- Al2ZnGeN4 (I-42m): DFT (PBEsol) lowest optical phonon frequency at Γ (imaginary shown as negative) 187.7 cm^-1, average high-frequency dielectric constant 5.301, zero-frequency electronic refractive index (directional average) 2.302, n_e − n_o -0.005
- FeCrTa2 (Fm-3m): DFT (LDA) lowest optical phonon frequency at Γ (imaginary shown as negative) 173.9 cm^-1
- Nb2NaKO6 (R3m): DFT (PBEsol) lowest optical phonon frequency at Γ (imaginary shown as negative) -30.92 cm^-1, average high-frequency dielectric constant 5.444, zero-frequency electronic refractive index (directional average) 2.333, n_e − n_o -0.089 [expt.: Nb2NaKO6 (alloy, Amm2): electronic permittivity 4.8 (99% dense, 295 K, oscillator fit to infrared reflectivity and THz spectra); Na0.5K0.5NbO3 (alloy, Amm2): refractive index 2.247 (film, at 670 nm, in the basal plane, 298 K, waveguide refractometry)]
- IrNbTaV (F-43m), on the lattice of TiTaNbIr: hybrid DFT (HSE06) lowest optical phonon frequency at Γ (imaginary shown as negative) 136.1 cm^-1
- ilmenite-type ZnGeO3 (R-3), +2.4% biaxial strain in the (0001) plane: DFT (r2SCAN) lowest optical phonon frequency at Γ (imaginary shown as negative) 125.0 cm^-1, average high-frequency dielectric constant 4.146, zero-frequency electronic refractive index (directional average) 2.036, n_e − n_o -0.077
- Zr5Mo (Cmmm): hybrid DFT (HSE06) lowest optical phonon frequency at Γ (imaginary shown as negative) -26.23 cm^-1
- Sn3Mg2S3Se2 (R-3m): DFT (r2SCAN) lowest optical phonon frequency at Γ (imaginary shown as negative) 17.74 cm^-1
- CdPb3Te4 (Pmmm): DFT (r2SCAN) lowest optical phonon frequency at Γ (imaginary shown as negative) -42.78 cm^-1